When Co₂NiSi₆ in No. 139 is calculated with PBEsol, the unit-cell parameter a is 3.764 Å, the c is 15.99 Å, the ρ_calc is 5.058 g/cm3 and the mean nearest-neighbor separation is 2.293 Å.
When NaFeMnO₄ in No. 74 ([001] axis strained uniaxially by -0.75%) is calculated with PBE, the unit-cell parameter a is 5.948 Å, the length of lattice vector b is 6.140 Å, the c is 8.713 Å, the ρ_calc is 4.128 g/cm3, the mean nearest-neighbor separation is 1.976 Å and the shortest Na–neighbor distance in the first coordination shell is 2.148 Å.
When HfZrN2 in P4/mmm (+2.4% biaxial strain in the (001) plane) is calculated with PBEsol, the unit-cell parameter a is 3.278 Å, the c is 4.478 Å, the ρ_calc is 10.28 g/cm3, the mean nearest-neighbor separation is 2.239 Å, the shortest N–neighbor distance in the first coordination shell is 2.239 Å and the distance from nitrogen to the furthest atom in its first coordination sphere is 2.318 Å.
We ran r2SCAN on TaNb₇C₄N₄ in No. 5 (+2.4% biaxial strain parallel to (001)) and found that its unit-cell parameter a is 8.490 Å, its length of lattice vector b is 10.66 Å, its c is 5.745 Å, its ρ_calc is 8.436 g/cm3, its mean nearest-neighbor separation is 2.218 Å and its shortest Ta–neighbor distance in the first coordination shell is 2.219 Å.
When MgZnHf₂O₆ in No. 146 is calculated with PBE, the unit-cell parameter a is 5.325 Å, the c is 14.44 Å, the ρ_calc is 7.624 g/cm3 and the mean nearest-neighbor separation is 2.037 Å.
We ran PBEsol on Pb₂SiSe₄ in No. 14 (+0.75% biaxial strain parallel to (001)) and found that its unit-cell parameter a is 8.523 Å, its length of lattice vector b is 7.189 Å, its c is 13.51 Å, its ρ_calc is 6.403 g/cm3, its mean nearest-neighbor separation is 2.468 Å and its shortest Se–neighbor distance in the first coordination shell is 2.281 Å. Experiment gives Pb2SiSe4 (P21/c) a = 8.567, b = 7.074, c = 13.616 Å (diffraction, on the paper's own axes).
When CrMoCN in No. 156 (-2% biaxial strain parallel to (0001)) is calculated with PBEsol, the unit-cell parameter a is 2.914 Å, the c is 5.803 Å, the ρ_calc is 6.770 g/cm3, the mean nearest-neighbor separation is 1.871 Å, the shortest Cr–neighbor distance in the first coordination shell is 1.815 Å and the distance from chromium to the furthest atom in its first coordination sphere is 1.881 Å.
We ran PBEsol on TiWRu₂ in No. 123 (-3% biaxial strain parallel to (001)) and found that its unit-cell parameter a is 2.868 Å, its c is 6.801 Å, its ρ_calc is 12.87 g/cm3, its mean nearest-neighbor separation is 2.611 Å, its shortest W–neighbor distance in the first coordination shell is 2.722 Å and its distance from tungsten to the furthest atom in its first coordination sphere is 3.400 Å.
We ran PBE on BaPd₂P₂ in No. 123 and found that its unit-cell parameter a is 4.301 Å, its c is 5.688 Å, its ρ_calc is 6.503 g/cm3, its mean nearest-neighbor separation is 2.635 Å, its shortest P–neighbor distance in the first coordination shell is 2.397 Å and its distance from phosphorus to the furthest atom in its first coordination sphere is 2.462 Å. In experiments on BaPd2P2 (P4/mmm), a = 4.256, c = 5.647 Å (CeMg2Si2 type, powder).
When Ge₂Sb₂Te₅ in No. 8 is calculated with PBE, the unit-cell parameter a is 13.67 Å, the length of lattice vector b is 6.118 Å, the c is 9.649 Å, the ρ_calc is 5.888 g/cm3, the mean nearest-neighbor separation is 2.852 Å and the β angle of the conventional unit cell is 134.1 degrees. In experiments on Ge2Sb2Te5 (trigonal, P-3m1), the density is 6.35 g/cm³ (single crystal, X-ray density).
When Hf3NbO8 in P-4m2 (-2% biaxial strain in the (001) plane) is calculated with PBE, the unit-cell parameter a is 3.524 Å, the c is 10.55 Å, the ρ_calc is 9.586 g/cm3, the mean nearest-neighbor separation is 2.040 Å, the shortest Hf–neighbor distance in the first coordination shell is 2.046 Å and the distance from hafnium to the furthest atom in its first coordination sphere is 2.047 Å.
We ran PBE on MnZnSSe in No. 8 and found that its unit-cell parameter a is 6.844 Å, its length of lattice vector b is 4.003 Å, its c is 6.917 Å, its ρ_calc is 4.295 g/cm3, its mean nearest-neighbor separation is 2.393 Å and its β angle of the conventional unit cell is 109.2 degrees.
We ran PBEsol on HfWCN in No. 156 ([0001] axis strained uniaxially by +1%) and found that its unit-cell parameter a is 2.967 Å, its c is 5.828 Å, its ρ_calc is 14.51 g/cm3, its mean nearest-neighbor separation is 2.209 Å, its shortest W–neighbor distance in the first coordination shell is 2.161 Å and its distance from tungsten to the furthest atom in its first coordination sphere is 2.190 Å.
We ran PBE on wurtzite H₄NF and found that its unit-cell parameter a is 4.445 Å, its c is 7.214 Å, its ρ_calc is 0.997 g/cm3 and its mean nearest-neighbor separation is 1.153 Å. When H4NF (P63mc) is measured, a = 4.44 Å (hP4) and the density is 1.009 g/cm³ (solid, 298 K).
When Cd₃Cu₃P₄ in No. 111 (at a pressure of 2 GPa) is calculated with PBE, the unit-cell parameter a is 5.811 Å, the c is 5.708 Å, the ρ_calc is 5.615 g/cm3, the mean nearest-neighbor separation is 2.443 Å, the shortest Cu–neighbor distance in the first coordination shell is 2.339 Å and the distance from copper to the furthest atom in its first coordination sphere is 2.348 Å.
When HgSiN₂ in No. 156 (at a pressure of 2.5 GPa) is calculated with PBE, the unit-cell parameter a is 3.112 Å, the c is 5.938 Å, the ρ_calc is 8.561 g/cm3, the mean nearest-neighbor separation is 1.856 Å, the shortest N–neighbor distance in the first coordination shell is 1.634 Å and the distance from nitrogen to the furthest atom in its first coordination sphere is 1.910 Å.